* tetragonal KAg2AsO4 in I-42m, #121, -1.5% uniaxial strain parallel to [110]: SevenNet-0 (machine-learned potential) E_strained − E_unstrained 0.400 meV atom⁻¹, σ_uniaxial (tensile > 0) -0.528 GPa
* monoclinic Ag2Ni3Sn2 in Cm, #8, -1.5% isotropic strain within the (010) plane: LAK computed band-gap energy 0.00 eV
* RuFe3Si4 in R3: GGA-PBE elastic constant C44 121.0 GPa
* cubic PtFeNi6 in Fm-3m, #225, -0.75% isotropic strain within the (001) plane: GGA-PBEsol electronic density of states near the Fermi level (within about 0.2 eV) 1.140 states/eV per atom, spin polarization near the Fermi level -67.89 %, largest on-site spin moment 2.960 μB, E_strained − E_unstrained 1.243 meV atom⁻¹, average in-plane normal stress (+ tensile, − compressive) -2.312 GPa
* PtSSe, atomically thin sheet, biaxially strained in plane by +1%: GGA-PBE ⟨dNN⟩ 2.448 Å, thickness d from the bottommost to the topmost atom 2.592 Å, shortest Pt–neighbor distance in the first coordination shell 2.413 Å, first-shell Pt bond distance (max.) 2.530 Å
* monoclinic TaNb3As2P2 in Cm, #8: MACE-MPA-0 (machine-learned potential) V/N 16.5 Å³ per atom
* Fe5Ni in R-3m: MACE-MPA-0 (machine-learned potential) V/N 13.7 Å³ per atom
* orthorhombic Pb4SSe3 in Pmm2, #25: GGA-PBEsol V/N 27.7 Å³ per atom
* VS2, atomically thin sheet, uniaxially strained by +1.5% along a shortest lattice vector: WC electronic density of states near the Fermi level (within about 0.2 eV) 0.499 states/eV per atom, spin polarization near the Fermi level -14.38 %, largest on-site spin moment 0.713 μB
* ZnSnO2, atomically thin sheet: GGA-PBE ⟨dNN⟩ 2.044 Å, thickness d from the bottommost to the topmost atom 2.677 Å, a-axis length 3.871 Å, cell parameter along the b axis 7.699 Å, average Zn-site bond length (4 nearest neighbors) 2.018 Å
* ZrSSe, sheet: WC computed band-gap energy 0.68 eV
* cubic CuGa5Se8 in F-43m, #216: GGA-PBEsol lowest optical phonon frequency at Γ (imaginary shown as negative) 41.19 1/cm
* InBNSb in P3m1, +1.5% biaxial strain in the (11-20) plane: GGA-PBE (remark: doubtful) average Fermi velocity 3.667 10⁵ m/s
* Ti2Te3S, sheet: PW91 work function 5.24 eV
* orthorhombic ZrSiCSn in Pmm2, #25: PET-OMat-S (machine-learned potential) (remark: without LO-TO splitting) highest-frequency Γ mode without LO–TO splitting 783 1/cm
* monoclinic SrSeS in Cc, #9: LDA heat of formation -1.47 eV per atom
* orthorhombic SnCSi2O8 in Imm2, #44: HSE06@PBE computed band-gap energy 4.23 eV
* orthorhombic ScVSn2 in Pmn21, #31, ferromagnetic order: r²SCAN (remark: doubtful: it includes the strain energy of another functional's geometry) heat of formation -0.19 eV per atom
* rhombohedral Al2PAs in R3m, #160: MACE-MPA-0 (machine-learned potential) Voigt–Reuss–Hill shear modulus 39.02 GPa, modulus of elasticity (Hill average) 102.4 GPa, elastic constant C11 152.0 GPa, elastic constant C12 64.47 GPa, elastic constant C13 55.79 GPa, elastic constant C33 162.3 GPa
* tetragonal AsGaAl2N4 in P-42m, #111: SevenNet-l3i5 (machine-learned potential) (remark: without LO-TO splitting) highest-frequency Γ mode without LO–TO splitting 629 1/cm
* orthorhombic Ti2N2O in Cmc21, #36: GGA-PBEsol (remark: without LO-TO splitting) highest-frequency Γ mode without LO–TO splitting 871 1/cm
* rhombohedral AuAgIn6 in R-3m, #166: GGA-PBE heat of formation 0.04 eV per atom
* orthorhombic CoNiSi2 in Pmn21, #31: r²SCAN electronic density of states near the Fermi level (within about 0.2 eV) 0.306 states/eV per atom
* orthorhombic Au2CuInSn4 in Pmn21, #31, 1 GPa: rSCAN electronic density of states near the Fermi level (within about 0.4 eV) 0.369 states/eV per atom
* orthorhombic SnSi3O8 in Immm, #71: MS2 (remark: doubtful: it includes the strain energy of another functional's geometry) heat of formation -2.29 eV per atom
* Sc3GaAl2N6 in Cm: GGA-PBEsol a-axis length 17.81 Å, cell parameter along the b axis 3.336 Å, c-axis lattice parameter 4.928 Å, calculated density 3.886 g/cm³, ⟨dNN⟩ 1.956 Å, lattice angle β of the conventional cell 90.07 °
* Zr3Pt in P63/mmc: r²SCAN V/N 20.3 Å³ per atom
* orthorhombic ScCrGe2 in Cmcm, #63: GGA-PBEsol electronic density of states near the Fermi level (within about 0.2 eV) 0.784 states/eV per atom, spin polarization near the Fermi level -6.82 %, largest on-site spin moment 1.533 μB
* tetragonal Cd2SiO4 in I4/mmm, #139, cell parameters taken from Ca2SiO4: GGA-PBE lowest optical phonon frequency at Γ (imaginary shown as negative) 91.08 1/cm, average electronic part of the relative permittivity 4.997
* tetragonal SiO2 in I-4, #82, -1.5% isotropic strain within the (110) plane: PBE+D3 computed lowest direct bandgap 5.757 eV [experiment: unstrained SiO2 (P42/mnm): optical gap 8.75 eV (single crystal, 290 K, optical absorption threshold)]
* LiAlSn2O6 in R3, +2.4% biaxial strain in the (0001) plane: SevenNet-l3i5 (machine-learned potential) E_strained − E_unstrained 12.51 meV atom⁻¹, average in-plane normal stress (+ tensile, − compressive) 7.442 GPa
* TaN in P-62m, +3% biaxial strain in the (0001) plane: GGA-PBEsol (remark: doubtful) electronic density of states near the Fermi level (within about 0.2 eV) 0.104 states/eV per atom